[HSE06] AuRh7 [Fm-3m], +2.4% uniaxial strain along [110]: calculated energy gap = 0.0 eV
[GLLB-SC] trigonal hafnium tin selenide (HfSn₄Se₁₀) [No. 164]: calculated energy gap = 1.2 eV
[r²SCAN+SOC] trigonal tantalum niobium tungsten carbide (TaNb₆WC₄) [No. 156], external pressure of 2 GPa: calculated energy gap = 0.0 eV
[PBE0-1/3] trigonal Ga₃Se₂S [No. 156], external pressure of 4 GPa: calculated energy gap = 2.7 eV
[GW (G0W0 from HSE06)] Ba4YSbS8 [Cmmm]: calculated energy gap = 2.0 eV
[evGW0@r²SCAN] rhombohedral Cs₂Rb₂KCuSb₂ [No. 166], under biaxial strain of -2% in the (101̄0) plane: calculated energy gap = 1.8 eV
[HSE06] LaBiGeN2O2 [P3m1], on the lattice of LaLuGeN2O2: calculated energy gap = 1.7 eV
[AM05] monoclinic SbNO [No. 9] (remark: doubtful: it relaxed to a cell whose proportions differ from the given one's by over 8%): calculated energy gap = 1.2 eV
[HSE06] cubic barium scandium gold oxide (Ba₂ScAuO₆) [No. 225]: calculated energy gap = 2.9 eV
[PBEsol] orthorhombic rubidium tantalum niobium oxide (Rb₂TaNbO₆) [No. 44]: calculated energy gap = 2.1 eV
[PBE0] trigonal hafnium tin selenide (HfSnSe₄) [No. 164], under biaxial strain of +1% in the (0001) plane: calculated energy gap = 1.8 eV
[HLE17] monoclinic Yb₂CN₂Cl₂ [No. 12] (remark: 4f levels left out): calculated energy gap = 5.6 eV
[LDA] hexagonal HfSSe [No. 186], keeping the ReSSe lattice: calculated energy gap = 0.0 eV
[HSE12s] tetragonal titanium oxide (Ti₄O₅) [No. 87], under biaxial strain of -1% in the (001) plane: calculated energy gap = 0.0 eV
[vdW-DF-C09] monoclinic Ti₄S₅Te₃ [No. 6]: calculated energy gap = 0.0 eV
[PBEsol+DMFT] CaMnAs2 [I4/mmm], at 1.5 GPa: calculated energy gap = 0.0 eV
[r²SCAN+D3(BJ)] V5S4Se6 [P3m1], -1.2% uniaxial strain along [1-100]: calculated energy gap = 0.0 eV
[PBEsol+D3(BJ)] cubic lithium barium bismuth oxide (LiBa₄Bi₃O₁₂) [No. 229], uniaxial strain ∥ [111]: +2%, transverse dimensions constant: calculated energy gap = 0.3 eV
[PBEsol] Zn4SSe3 [Pmn21]: calculated energy gap = 1.5 eV
[HSE06] orthorhombic Ag₃PS₄ [No. 31]: calculated energy gap = 2.3 eV [measured: band gap = 2.43 eV (powder, diffuse reflectance)]
[HSE06+D3(BJ)] triclinic C₂₀H₂₀AsF₆O₄S₁₂ [No. 2], external pressure of 3 GPa: calculated energy gap = 0.0 eV
[HSEsol] tetragonal C₆H₈FNTe₂ [No. 76]: calculated energy gap = 2.6 eV
[HSE06] orthorhombic Zr₃GeN [No. 63]: calculated energy gap = 0.0 eV
[PBEsol+D3(BJ)] KAgO2 [Pmmm]: calculated energy gap = 0.7 eV
[EV93] cubic calcium titanium lead oxide (CaTiPb₂O₆) [No. 216]: calculated energy gap = 2.3 eV
[LDA] rhombohedral sodium gold sulfide (Na₃AuS₂) [No. 155], keeping the Ag₃AuS₂ lattice: calculated energy gap = 2.4 eV
[mTASK] Cs2InSb [P21/m], -0.5% uniaxial strain along [010] (remark: doubtful: the k-points may have missed a band edge, or a crossing of bands): calculated energy gap = 1.1 eV
[PBEsol] SrCaPdNiAs4 [P1]: calculated energy gap = 0.0 eV
[DD-r²SCANH] monoclinic C₁₆F₈I₂ [No. 14], external pressure of 2 GPa: calculated energy gap = 3.7 eV
[HSE06] PbSiO3 [Pmmn]: calculated energy gap = 4.5 eV
[r2SCAN] tetragonal KMnF₃ [No. 140], [001] axis strained uniaxially by -1.5% (remark: not the ground state): calculated energy gap = 2.4 eV
[HSE06] monoclinic CaPbP₂O₈ [No. 15]: calculated energy gap = 3.1 eV